Simulation summary

melonite (nickel ditelluride), biaxially strained by +1.5% in the (10-10) plane, cell otherwise fixed
functional: r2SCAN+rVV10
density of states within about 0.2 eV of the Fermi level: 0.512 states/eV per atom
mean Fermi velocity: 5.971 10⁵ m/s

ordered Zr0.2Ti0.8N [Immm], 3 GPa
functional: r2SCAN+rVV10
density of states within about 0.2 eV of the Fermi level: 0.381 states/eV per atom

Al3As3P2Sb2 [R3m]
functional: DFT (PBE)
density of states within about 0.2 eV of the Fermi level: 0.244 states/eV per atom

ordered Hf0.5Zr0.5C [P4/mmm]
functional: LDA (VWN)
density of states within about 0.2 eV of the Fermi level: 0.137 states/eV per atom

ordered Hf0.5Ti0.5Si0.5Ge0.5 [Pmm2]
functional: DFT (r2SCAN)
density of states within about 0.2 eV of the Fermi level: 0.411 states/eV per atom

AgInSn2 intermetallic [P-6m2], -3% [11-20] uniaxial strain
functional: LDA+SOC
density of states within about 0.2 eV of the Fermi level: 0.460 states/eV per atom

tin telluride SnTe5, ultrathin sheet
functional: optB86b-vdW
density of states within about 0.2 eV of the Fermi level: 0.416 states/eV per atom

cobalt nickel titanium oxide CoNiTi2O6 [R3]
functional: LAK
density of states within about 0.2 eV of the Fermi level: 0.688 states/eV per atom
spin polarisation near the Fermi level: -100 %
largest spin moment on one atom: 2.665 μB

Pd5CoSi2Ge [Amm2], -3% uniaxial strain along [100], other dimensions held
functional: DFT (PBEsol)
density of states within about 0.2 eV of the Fermi level: 0.439 states/eV per atom
energy relative to the unstrained cell: 8.851 meV/atom
uniaxial stress, positive in tension: -6.916 GPa

AsPdSi [F-43m]
functional: DFT (PBEsol)
density of states within about 0.2 eV of the Fermi level: 0.531 states/eV per atom
mean Fermi velocity: 6.842 10⁵ m/s

titanium bismuth iron oxide TiBiFe2O6 [R3], -2.4% [0001] uniaxial strain
functional: DFT (PBEsol)
density of states within about 0.2 eV of the Fermi level: 0.764 states/eV per atom
largest spin moment on one atom: 3.511 μB
energy relative to the unstrained cell: 2.368 meV/atom
uniaxial stress, positive in tension: -2.600 GPa

D022 NbNi3
functional: DFT (PBE)
density of states within about 0.2 eV of the Fermi level: 0.435 states/eV per atom
mean Fermi velocity: 3.924 10⁵ m/s

Nb6PtAu intermetallic [Pm-3], biaxially strained by -2.4% in the (001) plane, cell otherwise fixed
functional: DFT (PBEsol)
density of states within about 0.2 eV of the Fermi level: 1.133 states/eV per atom

SrVBi2 [I4/mmm], -0.5% biaxial strain in the (001) plane
functional: DFT (PBEsol)
density of states within about 0.2 eV of the Fermi level: 0.598 states/eV per atom
spin polarisation near the Fermi level: 39.52 %
largest spin moment on one atom: 2.488 μB
energy relative to the unstrained cell: 0.451 meV/atom
mean in-plane stress, positive in tension: -0.344 GPa

chromium disulfide [Pnnm]
functional: DFT (PBE)
remark: doubtful
density of states within about 0.2 eV of the Fermi level: 0.421 states/eV per atom

iron palladium [P-6m2]
functional: rVV10
density of states within about 0.2 eV of the Fermi level: 0.997 states/eV per atom
mean Fermi velocity: 3.182 10⁵ m/s
spin polarisation near the Fermi level: -71.53 %
largest spin moment on one atom: 2.890 μB
measured: FePd (CuAuI type, P4/mmm): ordered moment 2.85 μB (for Fe)

CNRuW [Pmm2]
functional: DFT (PBEsol)
density of states within about 0.2 eV of the Fermi level: 0.726 states/eV per atom
mean Fermi velocity: 3.218 10⁵ m/s
spin polarisation near the Fermi level: 1.97 %
largest spin moment on one atom: 0.251 μB

Pt3Se4Te2 [P3m1], +2% isotropic strain within the (0001) plane
functional: DFT-LDA
density of states within about 0.2 eV of the Fermi level: 0.320 states/eV per atom
energy relative to the unstrained cell: 9.436 meV/atom
mean in-plane stress, positive in tension: 3.737 GPa

AlB2Fe2 MAB phase
functional: DFT (r2SCAN)
density of states within about 0.2 eV of the Fermi level: 0.148 states/eV per atom
spin polarisation near the Fermi level: 59.74 %
largest spin moment on one atom: 1.606 μB
measured: ordered moment 1.4 μB (orthorhombic AlFe2B2 type, for Fe, neutron powder diffraction)

CsCl-type ruthenium monosilicide [Pm-3m]
functional: DFT (PBE)
remark: doubtful
density of states within about 0.2 eV of the Fermi level: 0.141 states/eV per atom

niobium hemicarbide [P-3m1], -1% isotropic strain within the (0001) plane
functional: DFT (PBEsol)
density of states within about 0.2 eV of the Fermi level: 0.453 states/eV per atom
energy relative to the unstrained cell: 4.320 meV/atom
mean in-plane stress, positive in tension: -5.179 GPa

MnPb [P213]
functional: DFT (PBEsol)
remark: doubtful
density of states within about 0.2 eV of the Fermi level: 0.943 states/eV per atom

MnFePtNi5 intermetallic [P4/mmm], -1.5% isotropic strain within the (100) plane
functional: DFT (PBEsol)
density of states within about 0.2 eV of the Fermi level: 0.825 states/eV per atom
spin polarisation near the Fermi level: -25.43 %
largest spin moment on one atom: 3.140 μB
energy relative to the unstrained cell: 5.095 meV/atom
mean in-plane stress, positive in tension: -4.581 GPa

bcc gold
functional: DFT (r2SCAN)
remark: doubtful
density of states within about 0.2 eV of the Fermi level: 0.272 states/eV per atom

molybdenum antimonide MoSb2 [Pnnm], lattice parameters set to CrSb2 values
functional: DFT-LDA
density of states within about 0.2 eV of the Fermi level: 0.770 states/eV per atom

AgPb3 intermetallic [I4/mmm], +1.5% isotropic strain within the (100) plane
functional: DFT (PBEsol)
density of states within about 0.2 eV of the Fermi level: 0.411 states/eV per atom
mean Fermi velocity: 9.897 10⁵ m/s
energy relative to the unstrained cell: 0.205 meV/atom
mean in-plane stress, positive in tension: -0.014 GPa

CrFeCuIn intermetallic [P4mm], 8 GPa
functional: DFT (PBEsol)
remark: not the ground state
density of states within about 0.2 eV of the Fermi level: 0.933 states/eV per atom
mean Fermi velocity: 1.878 10⁵ m/s
spin polarisation near the Fermi level: -2.46 %
largest spin moment on one atom: 2.462 μB

ordered InP0.75As0.25 [R-3m], -1.6% isotropic strain within the (10-10) plane
functional: DFT (PBE)
density of states within about 0.2 eV of the Fermi level: 0.519 states/eV per atom
energy relative to the unstrained cell: 4.056 meV/atom
mean in-plane stress, positive in tension: -1.889 GPa

barium copper phosphide BaCuP [P63/mmc], -0.5% [0001] uniaxial strain
functional: DFT (r2SCAN)
density of states within about 0.2 eV of the Fermi level: 0.154 states/eV per atom

CoNiGeSi [Pmn21], -3.6% biaxial strain in the (001) plane, other dimensions held
functional: DFT (PBE)
density of states within about 0.2 eV of the Fermi level: 0.362 states/eV per atom
energy relative to the unstrained cell: 44.10 meV/atom
mean in-plane stress, positive in tension: -16.82 GPa

yttrium platinum cadmium phosphide YPt2CdP [P4/nmm], lattice parameters set to YPt2InP values
functional: DFT (PBEsol)
density of states within about 0.2 eV of the Fermi level: 0.464 states/eV per atom

MoC [P63/mmc], on the lattice of MoN
functional: DFT (PBE)
density of states within about 0.2 eV of the Fermi level: 0.356 states/eV per atom
mean Fermi velocity: 4.034 10⁵ m/s